Computed values

ScNb$_9$ (P4/m, No. 83); r2SCAN meta-GGA; cell volume per atom: 18.6 Å³ per atom
AlRe$_3$O$_{12}$ (R3c, No. 161); r²SCANh; cell volume per atom: 16.9 Å³ per atom
NaInBr$_2$ (I4$_1$/amd, No. 141); HSE06+D3; cell volume per atom: 30.5 Å³ per atom
Sc6In4S13 (C2/m); r2SCAN meta-GGA; cell volume per atom: 23.8 Å³ per atom
HfMnFe$_4$ (F$\bar{4}$3m, No. 216); r2SCAN meta-GGA; cell volume per atom: 13.4 Å³ per atom
Nb8MoC9 (P-31m); r2SCAN meta-GGA; cell volume per atom: 11.2 Å³ per atom
Sr$_2$YbNb$_4$O$_8$Te (P2$_1$/m, No. 11); DFT (PBEsol); cell volume per atom: 14.9 Å³ per atom
Te5S (C2); HSE06 hybrid DFT; cell volume per atom: 35.5 Å³ per atom
Cs$_2$InGaTe$_4$ (C2/c, No. 15); r²SCAN+rVV10; cell volume per atom: 41.0 Å³ per atom
anti-ThCr2Si2-type La$_2$BiO$_2$; r2SCAN meta-GGA; cell volume per atom: 23.8 Å³ per atom
WS$_2$ (R3m, No. 160); HSE06+D3; cell volume per atom: 16.7 Å³ per atom [expt.: volume = 17.74 Å³/atom (diffraction)]
NaGaAlSnAs$_3$ (R3m, No. 160); r2SCAN meta-GGA; cell volume per atom: 25.9 Å³ per atom
RhSn$_3$F$_3$ (R$\bar{3}$c, No. 167); r²SCAN+rVV10; cell volume per atom: 18.7 Å³ per atom
W$_4$IrAl$_2$ (I4/mmm, No. 139); SCAN; cell volume per atom: 14.8 Å³ per atom
KZnAs (P6$_3$/mmc, No. 194); HSE06 hybrid DFT; cell volume per atom: 26.8 Å³ per atom [expt.: volume = 26.43 Å³/atom (diffraction)]
Co3AlO6 (R3); r2SCAN meta-GGA; cell volume per atom: 8.5 Å³ per atom